We ran r²SCAN on Ti12Hg7Sr5O36 (#71) and found that its total magnetic moment per atom is 0.00 μ_B/atom.

We ran r2SCAN+rVV10 on CsI2F3 (#139) and found that its total magnetic moment per atom is 0.00 μ_B/atom.

When La4PaRu2 (C2/c) is calculated with r²SCAN, the total magnetic moment per atom is 0.00 μ_B/atom.

We ran r2SCAN+rVV10 on InGeSe (#166) and found that its total magnetic moment per atom is 0.00 μ_B/atom.

When Sn2PdNb4Si (#140) is calculated with r²SCAN, the total magnetic moment per atom is 0.00 μ_B/atom.

When Lu2IrPd (I4/mmm) is calculated with r²SCAN, the total magnetic moment per atom is 0.00 μ_B/atom.

We ran r2SCAN+rVV10 on Pt2SbTe (#166) and found that its total magnetic moment per atom is 0.00 μ_B/atom.

We ran r²SCAN on Pb2NbHf3C2 (#156) and found that its total magnetic moment per atom is 0.00 μ_B/atom.

When Bi2PbSi2O8 (#166) is calculated with r2SCAN+rVV10, the total magnetic moment per atom is 0.00 μ_B/atom.

As measured, CoFe2Si (F-43m) has a saturation moment per atom of 1.22 μB (polycrystal, 5 K, SQUID magnetometry at 5 T). We ran r²SCAN on inverse Heusler CoFe2Si and found that its total magnetic moment per atom is 1.31 μ_B/atom.

We ran r²SCAN on Fe2B3 (#194) and found that its total magnetic moment per atom is 0.00 μ_B/atom.

We ran HSE06 on KClF2 (#166) and found that its total magnetic moment per atom is 0.00 μ_B/atom.